Computed values

| Compound | Space group | Case | Theory | Remark | Result | observed |
|---|---|---|---|---|---|---|
| La-Rh-Sn compound LaRhSn3 | #107 | neutral Sn vacancy (VSn) (9-fold site), 25-atom cell | DFT (PBEsol) | - | density of states within about 0.4 eV of the Fermi energy 0.409 states/eV per atom | - |
| Na2Nb2Se3S | P3m1 | - | DFT (r2SCAN) | - | cell volume per atom 19.8 Å³/atom | - |
| Y3RhPd2InSn2 | #38 | (110) surface plane, 7.1 Å film | SOGGA | - | density of states within about 0.2 eV of the Fermi energy 0.545 states/eV per atom | - |
| calcium nickel silicide CaNiSi2 | #194 | (11-20) surface plane, 9.6 Å film | DFT (r2SCAN) | - | density of states within about 0.2 eV of the Fermi energy 0.398 states/eV per atom | - |
| pyrite-type PdSe2 | - | (001) surface plane, 9.3 Å film | DFT (r2SCAN) | - | WF 4.97 eV | PdSe2 (puckered pentagonal layered, Pbca): work function = 4.88 eV (film, 20 layers, Kelvin probe force microscopy) |
| KNaTaNbS6 | P1 | - | DFT (r2SCAN) | - | bulk modulus 34 GPa | - |
| indium gallium aluminum arsenide In3Ga3Al2As8 | #160 | neutral In-on-Ga antisite defect (InGa) (site 1 of 3), 64-atom cell, from the pure elements | MACE-MPA-0 (machine-learned potential) | - | formation energy 0.22 eV | - |
| barium niobium sulfide Ba3Nb2S7 | #139 | - | DFT (r2SCAN) | - | unit cell dimension a 4.845 Å; c lattice constant 25.51 Å | - |
| Cu2PSe4 | #121 | - | DFT (PBEsol) | - | density of states within about 0.4 eV of the Fermi energy 0.599 states/eV per atom | - |
| titanium vanadium germanide Ti2VGe6 | #21 | neutral Ti vacancy (Vac_Ti), 36-atom cell | DFT (PBEsol) | - | density of states within about 0.4 eV of the Fermi energy 0.456 states/eV per atom | - |
| gallium aluminum nitride GaAl4N5 | #82 | - | hybrid DFT (HSE06) | - | cell volume per atom 10.6 Å³/atom | - |
| barium molybdenum iron phosphide BaMoFeP2 | #119 | (100) surface plane, 3.9 Å film | DFT (r2SCAN) | - | WF 4.07 eV | - |
| VMo8 | I4/mmm | (110) surface, 13.2 Å film | DFT (r2SCAN) | - | density of states within about 0.2 eV of the Fermi energy 0.674 states/eV per atom | - |
| yttrium indium nitride YIn3N4 | #221 | neutral N vacancy (VN) (next to 6 In), 32-atom cell | DFT-LDA | - | density of states within about 0.4 eV of the Fermi energy 0.130 states/eV per atom | - |
| yttrium scandium indium nitride YScIn2N4 | #99 | - | DFT (PBEsol) | - | electron band mass 0.28 m₀ | - |
| Cd5ZnS3Se3 | #146 | neutral Se vacancy (VSe) (site 1 of 3), 24-atom cell, from the pure elements | PET-OMat-S (machine-learned potential) | - | formation energy 2.54 eV | - |
| calcium tantalum oxide Ca2Ta2O7 | #227 | - | DD-RSH-CAM | - | calculated maximum gap around the Fermi energy 4.884 eV; calculated highest occupied to lowest unoccupied eigenvalue gap 4.884 eV | - |
| Fe-Ir-Zn compound FeIr4Zn | - | (110)-cut slab, about 8 Å thick, with Mn for the outermost Fe | DFT (r2SCAN) | - | total magnetic moment per atom 0.54 μB/atom | - |
| NiAs-type AlAs | P63/mmc | Cu substituting for Al, 5.56% Cu | TASK | - | density of states within about 0.4 eV of the Fermi energy 0.188 states/eV per atom | - |
| Hf6Si2P | #189 | (10-10) surface plane, 6.2 Å film | SOGGA | - | WF 3.96 eV | - |
| strontium hafnium phosphide SrHfP2 | #160 | (11-20) surface plane, 5.7 Å film | PET-MAD-S 1.6 (machine-learned potential) | - | surface energy σ 1.18 J/m^2 | - |
| ZrPd5As | P4/mmm | Ta substituting for Zr, 1 in 4 | DFT (r2SCAN) | - | density of states within about 0.4 eV of the Fermi energy 0.410 states/eV per atom | - |
| Rh-Ni compound Rh3Ni | #139 | - | DFT (r2SCAN) | doubtful; without LO-TO splitting | highest phonon wavenumber at q = 0 (without LO–TO splitting) 244 1/cm | - |
| Au-Al compound AuAl2 | - | (311)-cut slab, about 13 Å thick, with Ga for the outermost Al | DFT (PBEsol) | - | WF 4.69 eV | - |